{"formula": "CuInPd2", "sg": "P3m1", "xc": "PBEsol", "electrical resistivity at 300 K [μΩ-cm]": 10.7}
{"formula": "octalithium plumbate (Li8PbO6)", "sg": "R-3", "xc": "PBEsol", "calculated band gap [eV]": 2.54}
{"formula": "3R-CuO2Y", "xc": "PBEsol", "remark": "doubtful: it relaxed to a cell whose proportions differ from the given one's by over 8%", "volume per atom [Å^3/atom]": 15.1}
{"formula": "LiZr", "sg": "Pm-3m", "case": "same cell size and shape as ZrRu", "xc": "PBEsol", "remark": "without LO-TO splitting", "top zone-centre optical mode [1/cm]": 437}
{"formula": "As3BiMg6", "sg": "Cm", "xc": "PBEsol", "K_0 [GPa]": 49}
{"formula": "palladium (Pd)", "case": "external pressure of 6 GPa", "xc": "PBEsol", "total EPC strength λ": 0.326, "electron mean free path λ (300 K) [nm]": 8.216}
{"formula": "wurtzite boron phosphide", "case": "(11-20) plane strained biaxially by +1.6%", "xc": "PBEsol", "lattice strain Δd/d_0 of the (11-20) planes [%]": -0.318}
{"formula": "rutile tin dioxide", "sg": "P4_2/mnm", "experimental value": "band gap 3.7 eV (n-type)", "xc": "PBE", "calculated band gap [eV]": 0.59}
{"formula": "rock-salt ZnO", "sg": "Fm-3m", "experimental value": "ZnO (P63mc): volume 11.90 Å³/atom (293 K, diffraction)", "xc": "PBE", "volume per atom [Å^3/atom]": 10.1}
{"formula": "AuPd2SbSn", "sg": "P3m1", "xc": "PBEsol", "remark": "without LO-TO splitting", "top zone-centre optical mode [1/cm]": 195}
{"formula": "C2GeSi", "sg": "P-6m2", "case": "under uniaxial strain of -2% in the [1-100] direction", "xc": "PET-OMat-S+D3(BJ) (machine-learned potential)", "volume per atom [Å^3/atom]": 13.8}
{"formula": "antifluorite Rb2Se", "sg": "Fm-3m", "case": "+2.4% biaxial strain in the (001) plane", "xc": "PBEsol", "electron band mass [m_0]": 0.31}